the Au-Ag compound Au3Ag5 (space group Pm, no. 6) was studied in DFT-PBEsol, where its formation energy per atom equals -0.03 eV atom⁻¹.
Within PET-OMat-S (machine-learned potential), Sb4Bi3Br3 (space group C2/m, no. 12) is found to have a formation energy per atom of -0.12 eV atom⁻¹.
Within DFT-PBEsol, the Ti-Cu compound TiCu (space group P-6m2, no. 187) is found to have a formation energy per atom of 0.10 eV atom⁻¹. In experiments on TiCu (P4/nmm), the formation enthalpy is -22.2 kJ/mol (powder, calorimetry).
Within MACE-MPA-0 (machine-learned potential), CaFe2PAs (space group I4mm, no. 107) is found to have a formation energy per atom of -0.69 eV atom⁻¹.
MgZn4SnO6 (magnesium zinc tin oxide) (space group P3m1, no. 156) was studied in RPBE (remark: doubtful: it includes the strain energy of another functional's geometry), where its formation energy per atom equals -1.47 eV atom⁻¹.
Within DFT-PBE, BiSc3O6 (bismuth scandium oxide) (space group R3, no. 146) is found to have a formation energy per atom of -2.90 eV atom⁻¹.
the Mo-Ta-Co compound Mo3TaCo12 (space group R-3m, no. 166) was studied in DFT-PBE (remark: doubtful: it includes the strain energy of another functional's geometry), where its formation energy per atom equals -0.01 eV atom⁻¹.
TiGe2O6 (space group C2) was studied in MS2 (remark: doubtful: it includes the strain energy of another functional's geometry), where its formation energy per atom equals -2.12 eV atom⁻¹.